DFT results

formula  symmetry  system  theory  result  experimental value
Ga4 Ge1 Pb4 S12  P-421c  on the r2SCAN structure  PBE0  theoretical E_gap 3.79 eV  band gap 2.28 eV (optical absorption edge)
akimotoite (MgSiO3)  -  -  DFT-r2SCAN  shear modulus of a randomly oriented polycrystal 134 GPa; aggregate Young's modulus 333 GPa; ν_iso 0.239; elastic modulus C11 465 GPa; elastic modulus C12 152 GPa; elastic modulus C13 80.8 GPa  shear modulus 132 GPa (ilmenite, 298 K, Voigt-Reuss-Hill average), Poisson's ratio 0.24 (akimotoite), C11 472 GPa (ilmenite structure, 298 K), C12 168 GPa (ilmenite, single crystal), C13 70 GPa (ilmenite, single crystal); MgSiO3 (phase not stated): Young's modulus 90 GPa (ceramic)
Fe2 Ga1 Mn1  Fm-3m  -  revPBE  formation energy from the elements -0.05 eV/atom  -
N4 Th3  R-3m  -  PET-OMat (a learned potential that was trained on PBE), at its own relaxed structure and not DFT's  volume 17.1 Å^3/atom  volume 16.94 Å³/atom (diffraction)